monoclinic NbTaV3 in Cm, no. 8 | PBEsol | D(E) averaged from about 0.4 eV below to about 0.4 eV above EF 1.471 states/eV per atom | polycrystalline shear modulus in the Voigt-Reuss-Hill approximation 28.38 GPa | modulus of elasticity (Hill average) 81.14 GPa | highest phonon frequency at q = 0 for the cell used in the calculation 227.6 cm⁻¹ | formation energy referenced to the I4/m phases of TaNb4 and TaV4 32.63 meV/atom | νH 0.429
tetragonal Al4BSb5 in I-4, no. 82 | PBEsol | εs 14.0
tetragonal IrRuSnTi in I-4m2, no. 119 | PBEsol | lowest optical-branch frequency at the BZ center (negative for an imaginary mode) 130.4 cm⁻¹ | phonon-limited in-plane resistivity ρab at room temperature 90.15 μΩ cm | c-axis ρe-ph at room temperature 13.89 μΩ cm | electron-phonon interaction constant lambda 0.556 | conduction-electron mean free path at room temperature 9.684 nm
orthorhombic NiRuW2 in Pmm2, no. 25, +1% [001] uniaxial strain | PET-OMat-S (machine-learned potential) | cell volume per atom 14.3 Å3/atom
monoclinic As2GaIn2Sb in Cm, no. 8 | PBEsol | bulk modulus K 54 GPa
GaP in Pa-3 | PET-MAD-S 1.6 (machine-learned potential) | E_f -0.33 eV atom⁻¹; vs lab value: GaP (F-43m): formation enthalpy = -103 kJ/mol (from red phosphorus, at 298 K, by solution calorimetry in liquid tin)
orthorhombic ordered Sr3Si0.5Ge0.5O in Imm2, no. 44, pressurized to 2 GPa | MVS | computed bandgap 0.63 eV
hcp elemental cadmium, -1.5% [11-20] uniaxial strain | r2SCAN (remark: doubtful: two programs disagree under PBEsol) | cell length c 5.744 Å | average strain perpendicular to the loading direction 0.765 %; vs lab value: unstrained Cd (hcp, P63/mmc): a = 2.979, c = 5.616 Å (polycrystal, 298 K, powder x-ray diffraction)
trigonal In2MgO6Sn in P-3m1, no. 164 | PET-OMat-S+D3(BJ) (machine-learned potential) | lowest optical-branch frequency at the BZ center (negative for an imaginary mode) 52.11 cm⁻¹
tetragonal InNiSc2 in P4/mmm, no. 123 | PBEsol | elastic constant C13 77.59 GPa | elastic constant C33 116.8 GPa | elastic constant C44 55.13 GPa | νH 0.299 | isotropic aggregate VP 5.034 km s⁻¹ | polycrystalline transverse sound velocity 2.696 km s⁻¹
rhombohedral Al3PdZr2 in R-3m, no. 166 | r2SCAN+SOC | E_f -0.75 eV atom⁻¹
WTiMo2S8 in P-6m2 | HSEsol+SOC | computed bandgap 0.00 eV